Calculated properties

the titanium tungsten phosphide TiWP₂ [P-3m1, #164] was studied in DFT (r2SCAN) (remark: without LO-TO splitting), where its top zone-centre optical mode equals 422 cm-1.

Within DFT (PBEsol), AgInGeTeS₃ [P1, #1] is found to have an average distance between Te and its 3 nearest neighbours of 2.692 Å.

the zirconium niobium gallium carbide Zr₃NbGa₂C₂ [P3m1, #156] was studied in DFT (r2SCAN), where its phonon-limited in-plane resistivity ρab at 300 K equals 42.59 uOhm cm, its ρc (phonon-limited, 300 K) equals 64.19 uOhm cm, its λep equals 0.453 and its electron MFP at 300 K equals 5.091 nm.

the titanium molybdenum aluminum nitride Ti₂MoAlN₂ [Imm2, #44] (at 4 GPa) was studied in HISS, where its volume equals 11.6 Å³/atom.

In2Ga3P3Se3 [Pmm2] was studied in DFT (PBEsol) (remark: without LO-TO splitting), where its top zone-centre optical mode equals 371 cm-1.

Pb4CdSTe4 [R-3m] was studied in hybrid DFT (HSE06), where its calculated lowest direct bandgap equals 1.009 eV.

Within DFT (PBEsol), the Mo-Ru-Ag-Al compound Mo₂Ru₄AgAl [R-3m, #166] (-2.4% uniaxial strain along [0001]) is found to have a N(E) within ~0.2 eV of EF of 0.354 states/eV per atom, a strain energy per atom of 8.332 meV/atom and a longitudinal stress in uniaxial tension (+) or compression (−) of -7.997 GPa.

Within hybrid DFT (HSE06), Mg₂CdHgSSe₃ [Amm2, #38] is found to have a density of 4.883 g/cm3, a mean distance to the closest neighbouring atom of 2.548 Å, a cell parameter a of 4.254 Å, a b of 8.492 Å, a c-axis lattice parameter of 11.87 Å and an average distance between Cd and its 4 nearest neighbours of 2.636 Å.

AlB2-type calcium disilicide (at 2.5 GPa) was studied in MACE-MPA-0 (machine-learned potential) (remark: without LO-TO splitting), where its top zone-centre optical mode equals 395 cm-1. In experiments on CaSi2 (layered Zintl phase, R-3m) at ambient pressure, the highest zone-centre phonon is 415 cm⁻¹ (powder, Raman spectroscopy).

Within HISS, La2RuGaSb [P4/mmm] is found to have a calculated VBM–CBM gap of 0.00 eV.

Within DFT (LDA), NaSrCaInBr₆ [R3, #146] (remark: doubtful: it relaxed to a cell whose proportions differ from the given one's by over 8%) is found to have a volume of 30.5 Å³/atom.

the strontium silver lead germanide SrAg₂PbGe [Imm2, #44] was studied in PET-OMat-S (machine-learned potential), where its lowest q = 0 optical phonon frequency ν_opt (minus sign if imaginary) equals 50.11 cm-1.

Within DFT (r2SCAN), VTiCN [R3m, #160] is found to have a phonon-limited in-plane resistivity ρab at 300 K of 36.46 uOhm cm, a ρc (phonon-limited, 300 K) of 54.99 uOhm cm, a λep of 0.778 and an electron MFP at 300 K of 2.435 nm.

Within DFT (PBEsol), dreyerite (BVO) (remark: doubtful: two programs disagree under PBEsol) is found to have a static dielectric constant ε0 of 38.5. In experiments on BiVO4 (C2/c), the static permittivity is 68 (ceramic, microwave frequency).

the Na-Mg-La compound NaMgLa₂ [Pmm2, #25] was studied in hybrid DFT (HSE06), where its volume equals 33.8 Å³/atom.

the lead magnesium selenide Pb₃MgSe₄ [R-3m, #166] was studied in LC-ωPBE, where its calculated VBM–CBM gap equals 5.27 eV.

Within DFT (r2SCAN), Mg3Zn2Te5 [I-4m2] (+2.25% uniaxial strain along [001], other dimensions held) (remark: without LO-TO splitting) is found to have a top zone-centre optical mode of 293 cm-1.

the Ti-Nb-Mo compound TiNbMo₃ [R3m, #160] was studied in LAK, where its volume equals 16.9 Å³/atom.

Within PET-OMat-S (machine-learned potential), Au4Al3 [I4/mmm] is found to have a B0 of 110 GPa.

Sn₂SSe₂Te [P3m1, #156] was studied in r2SCAN+rVV10 (remark: doubtful: it includes the strain energy of another functional's geometry), where its formation energy per atom equals -0.37 eV per atom.

the Cu-Rh-Pt compound CuRh₂Pt [I-4m2, #119] was studied in DFT (PBEsol), where its ΘD (elastic) equals 390.8 K.

La2NiTe [R-3m] was studied in HSE03 (remark: without LO-TO splitting), where its top zone-centre optical mode equals 141 cm-1.

TiNi2Al3 [P-3m1] was studied in DFT (r2SCAN), where its density equals 5.091 g/cm3, its mean distance to the closest neighbouring atom equals 2.495 Å, its cell parameter a equals 4.146 Å, its c-axis lattice parameter equals 5.394 Å and its average Ti-site bond length (8 nearest neighbors) equals 2.736 Å.

Within DFT (LDA), ZnTe [P6422] (-2.4% biaxial strain in the (11-20) plane) is found to have a strain energy per atom of 10.16 meV/atom and an average in-plane stress (tensile positive) of -2.843 GPa.

the Cu-Al compound CuAl [Cmme, #67] (on the lattice of AgAl) was studied in BEEF-vdW (remark: doubtful), where its N(E) within ~0.2 eV of EF equals 0.367 states/eV per atom.

Within DFT (LDA), CsHTe [P2₁/m, #11] is found to have an electron effective mass m* of 0.33 m_0.

Within hybrid DFT (HSE06), GeSi3 [R3m] is found to have a calculated lowest direct bandgap of 1.841 eV.

the Ti-Pt compound Ti₃Pt₄ [I4/mmm, #139] (+1.6% uniaxial strain along [100]) was studied in BEEF-vdW, where its volume equals 16.3 Å³/atom.

Within r2SCANh, PbSn4SeTe4 [I4mm] is found to have a volume of 32.3 Å³/atom.

Within DFT (PBEsol), W₃TiC₂Si₂ [P3m1, #156] is found to have a volume of 12.6 Å³/atom.

VGeP [P4/nmm, #129] (on the lattice of TaGeP) was studied in HISS (remark: without LO-TO splitting), where its top zone-centre optical mode equals 367 cm-1.

GaAl₃N₂P₂ [Pm, #6] (+1.5% uniaxial strain along [001]) was studied in DFT (r2SCAN), where its strain energy per atom equals 1.908 meV/atom and its longitudinal stress in uniaxial tension (+) or compression (−) equals 2.797 GPa.